DFT results

Calculations on GaAlBiSb (gallium aluminum bismuth antimonide) in Cc (+1.5% shear strain between [001] and [010]) with HISS yield a computed direct band gap of 0.862 eV, a total energy per atom referenced to zero strain of 0.772 meV per atom and a shearing stress (τ) of 0.550 GPa. With LMBJ, we obtain for GaAl3N4 in Cm a computed direct band gap of 4.721 eV. In the lab, Al0.75Ga0.25N (alloy, wurtzite, P63mc) shows a band gap of 5.25 eV (film, 300 K, deep-UV photoluminescence). Calculations on ordered Cd0.6Zn0.4Se0.4Te0.6 in R3m (-1.5% biaxial strain in the (0001) plane) with HSE06 hybrid DFT yield a computed direct band gap of 1.155 eV, a total energy per atom referenced to zero strain of 3.804 meV per atom and an average in-plane stress (σxx + σyy)/2 (tensile > 0) of -1.366 GPa. Calculations on LaLiSTe in R-3m (+1.5% biaxial strain in the (10-10) plane) with HSE06 hybrid DFT yield a computed direct band gap of 3.273 eV, a total energy per atom referenced to zero strain of 2.550 meV per atom and an average in-plane stress (σxx + σyy)/2 (tensile > 0) of 0.969 GPa. With HSE06 hybrid DFT, we obtain for pseudobrookite MgO5Ti2 a computed direct band gap of 4.530 eV. Measurements on MgO5Ti2 (Cmcm) find a band gap of 3.4 eV (pseudobrookite). Calculations on rutile GeO2 (+1.5% shear strain between [001] and [100]) with HSE06 hybrid DFT yield a computed direct band gap of 3.848 eV, a total energy per atom referenced to zero strain of 1.030 meV per atom and a shearing stress (τ) of 2.378 GPa. Experimentally, unstrained GeO2 (rutile, P42/mnm) has an optical gap of 5.35 eV (direct-allowed transition). With BLYP, we obtain for zircon-type O4ScV in I4_1/amd (at 6 GPa) a computed direct band gap of 2.817 eV. Experiment gives O4ScV (I41/amd) at ambient pressure an optical gap of 3.49 eV (77 K, lowest band of the luminescence excitation spectrum). With HSE06 hybrid DFT, we obtain for ordered Ga0.5Al0.5N in R-3m (at 16 GPa) a computed direct band gap of 4.864 eV. With r2SCAN meta-GGA, we obtain for AgTlI2 (silver thallium iodide) in I4/mcm (at 4 GPa) a computed direct band gap of 1.516 eV. With DFT (PBEsol), we obtain for Cd3Al2Te6 (cadmium aluminum telluride) in R3 (on the lattice of Zn3Al2Te6) a computed direct band gap of 1.378 eV. With TASK, we obtain for scheelite-type BaO4W in I4_1/a a computed direct band gap of 5.982 eV. Calculations on Ga2S2Te in I4_1md (-1.5% uniaxial strain along [100]) with HSE06 hybrid DFT yield a computed direct band gap of 3.081 eV. Calculations on HfS2Se4Zr2 in P3m1 (+0.75% biaxial strain in the (0001) plane) with HSE06+D3(BJ) yield a computed direct band gap of 1.646 eV, a total energy per atom referenced to zero strain of 1.260 meV per atom and an average in-plane stress (σxx + σyy)/2 (tensile > 0) of 1.161 GPa. With r²SCAN0, we obtain for Sn2GeSi in P-4m2 (at 4 GPa) a computed direct band gap of 1.630 eV. With DSH, we obtain for GaS (gallium sulfide) in Pnnm a computed direct band gap of 3.265 eV. In experiments on GaS (phase not stated), the smallest direct gap is 3.05 eV (single crystal, 77 K). With HSE06 hybrid DFT, we obtain for ordered Hg0.6Zn0.4Se0.4Te0.6 in Imm2 a computed direct band gap of 0.346 eV and a harmonic mean of the directional hole effective masses of 0.089 m₀.